First-principles data

| Formula | Space group | System | Method | Remark | Mean atomic volume [Å³/atom] | lab value |
|---|---|---|---|---|---|---|
| orthorhombic GaTiSi | #63 | - | r²SCAN+SOC | - | 14.9 | - |
| tetragonal lithium cesium tungstate | #82 | - | vdW-DF3-opt2 | - | 20.2 | - |
| Hg8S6TeSe | Pm | - | optB88-vdW | - | 27.4 | - |
| monoclinic Sn3InLu2O6 | #12 | - | DFT-r2SCAN | - | 16.3 | - |
| cubic Lu3MgO | #221 | biaxial ε_∥ = +1%, (111) plane | DFT-r2SCAN | - | 20.9 | - |
| rhombohedral Pt3RuCa2 | #166 | - | DFT-r2SCAN | - | 18.3 | - |
| CsSnTlCl6 | P312 | - | DFT-r2SCAN | - | 37.6 | - |
| orthorhombic iron monoboride | #63 | - | r²SCAN+rVV10 | - | 8.0 | FeB (Pnma): volume 8.23 Å³/atom (300 K, diffraction) |
| orthorhombic SnGe4Pb | #44 | 3 GPa | DFT-HSE06 | - | 26.3 | - |
| monoclinic AlFe2La2SiC | #8 | - | OFR2 | - | 17.9 | - |
| orthorhombic AuBaSi | #51 | - | DFT-PBEsol | - | 26.1 | - |
| LiNbO3-type magnesium titanium trioxide | #161 | -0.5% axial strain in the [0001] direction | rigid-ion Morse (force field) | - | 10.3 | unstrained MgTiO3 (R-3): volume 10.26 Å³/atom (diffraction) |
| tetragonal PbNa2GeS4 | #121 | - | DFT-PBEsol | - | 23.6 | - |
| rhombohedral In2NAs | #160 | - | PET-OMAD-S (machine-learned potential) | - | 21.3 | - |
| monoclinic Si2S3O | #5 | - | GAM | - | 21.0 | - |
| Rh5Ge3 | Cmmm | - | DFT-HSE06 | - | 13.8 | - |
| tetragonal TiCdCu2S4 | #121 | - | DFT-HSE06 | - | 20.4 | - |
| hexagonal Al3In2IrSc3 | #189 | - | TM | - | 19.1 | - |
| hexagonal SnHgYb | #186 | - | DFT-PBEsol | - | 24.8 | - |
| orthorhombic In2SeMoO8 | #65 | - | SOGGA11 | - | 12.7 | - |
| monoclinic SnHf3S8 | #3 | - | MACE-MPA-0 (machine-learned potential) | - | 22.0 | - |
| tetragonal Al5CuAg4 | #123 | - | PET-OMat-S (machine-learned potential) | - | 16.2 | - |
| tetragonal ordered In0.8Al0.2Sb | #119 | - | DFT-HSE06 | - | 33.8 | - |
| tetragonal AlGa2InSb4 | #82 | +1% axial strain in the [110] direction | DFT-HSE06 | - | 30.6 | - |
| monoclinic CuZn2Au3Ni6 | #12 | - | DFT-r2SCAN | doubtful | 12.7 | - |
| Ta3GaC2 | P63/mmc | - | DFT-PBEsol | - | 12.9 | - |
| trigonal In6NP2As3 | #156 | biaxial ε_∥ = +1%, (0001) plane | GFN1-xTB (tight binding) | - | 25.7 | - |
| tetragonal Al2Zn2Y | #139 | - | r²SCAN+rVV10 | - | 18.0 | - |
| In5C3N | P63mc | - | PET-MAD-S 1.6 (machine-learned potential) | - | 16.7 | - |
| monoclinic Zn2Au2Cs2TeSe3 | #8 | - | DFT-HSE06 | - | 31.7 | - |
| orthorhombic MnMo2Ta | #71 | - | DFT-r2SCAN | - | 15.0 | - |
| monoclinic GaIn2P2As | #8 | - | PET-OMat-S (machine-learned potential) | - | 25.4 | - |